- PtCo4Fe (F-43m, #216), fixed NbCo4Pt cell: DFT (LDA) net magnetic moment μ 1.66 μB per atom
- Sn2CoAu4S7 (C2, #5): optB86b-vdW (remark: not the ground state) net magnetic moment μ 0.21 μB per atom
- B2 TiAu (Pm-3m): AM05 (remark: doubtful) net magnetic moment μ 0.00 μB per atom
- Co7Ti (P-6m2, #187): WC (remark: doubtful) net magnetic moment μ 1.03 μB per atom
- L10 NiPt (P4/mmm), +3% shear strain between [001] and [100]: DFT-PBEsol net magnetic moment μ 0.46 μB per atom [measured: unstrained Ni0.5Pt0.5 (alloy, Fm-3m): saturation moment per atom 0.22 μB (average moment per atom)]
- CrBaPO6 (P312, #149), fixed BaMoPO6 cell: DFT-HSE06 net magnetic moment μ 0.11 μB per atom
- MnRaSO6 (P312, #149), pressure: 6 GPa: HSE12s net magnetic moment μ 0.33 μB per atom
- MnB2 (P6/mmm, #191), -1.2% strain applied along the [0001] axis: DFT-HSE06 net magnetic moment μ 0.00 μB per atom [measured: unstrained MnB2 (AlB2 type, P6/mmm): saturation moment per atom 0.0833 μB (bulk magnetic measurements)]
- Fe2MnSi (P4/mmm, #123), collinear up-up-down state: DFT (LDA) net magnetic moment μ 0.29 μB per atom [measured: Fe2MnSi (L2_1, Fm-3m): saturation moment per atom 0.44 μB]
- Co8Mn4VTa3 (Pm-3m, #221), biaxial ε∥ = +1%, (111) plane: DFT-PBEsol net magnetic moment μ 1.44 μB per atom
- Fe3Ir (P4/mmm): WC net magnetic moment μ 2.16 μB per atom
- RuMg6S6O2 (I4/mmm, #139): rVV10 net magnetic moment μ 0.13 μB per atom